Simulation summary

HSE06 predicts that BaSrIr₂Rh₄In₈ (#10) has a V/N of 22 A^3/atom. optPBE-vdW gives Sc₅Co₄Sn (#123) a V/N of 17 A^3/atom. MACE-MPA-0 (machine-learned potential) predicts that TiSn2O6 (P312) has a V/N of 12 A^3/atom. PBEsol gives Zr₂GeC MAX phase (#194) a V/N of 16 A^3/atom. SevenNet-0 (machine-learned potential) predicts that Cs₂LiLuI₆ (#123) (P4/mmm ordering, 67% unlike pairs) has a V/N of 44 A^3/atom. r2SCAN predicts that Ga₄Al₂PSb₅ (#146) (-4.5% equibiaxial strain in (10-10)) has a V/N of 26 A^3/atom. PBEsol gives PbCd₂ZnSe₄ (#8) (-0.8% equibiaxial strain in (010)) a V/N of 28 A^3/atom. r2SCAN predicts that lutetium tantalate (#36) (+3% strain applied along the [001] axis) has a V/N of 13 A^3/atom. Experimentally, unstrained LuTaO4 (P2/c) has a volume of 11.92 Å³/atom (diffraction).